First-principles data

cubic CdTe, (110) plane strained biaxially by -2% by r²SCAN => volume per atom 34.5 A^3/atom; vs observed: unstrained CdTe (F-43m): volume = 34.01 Å³/atom (diffraction)